Calculated properties

Crystal  Symmetry  Case  observed  Theory  Result
NbNi3  Pmmn  +2.4% biaxial strain in the (010) plane  NbNi3 (Pmmn): a = 4.25, b = 5.11, c = 4.54 Å (diffraction, on the paper's own axes)  r2SCAN  length of lattice vector a 4.318 Å; unit-cell parameter b 4.980 Å; lattice parameter c 4.619 Å; ρ 8.995 g/cm^3; ⟨dNN⟩ 2.492 Å; smallest first-neighbour distance of nickel 2.488 Å
tetragonal PbBr2  P42/mnm, #136  -  PbBr2 (lead chloride type, Pnma): density 6.6 g/cm³  PBEsol  length of lattice vector a 7.050 Å; lattice parameter c 4.515 Å; ρ 5.431 g/cm^3; ⟨dNN⟩ 2.999 Å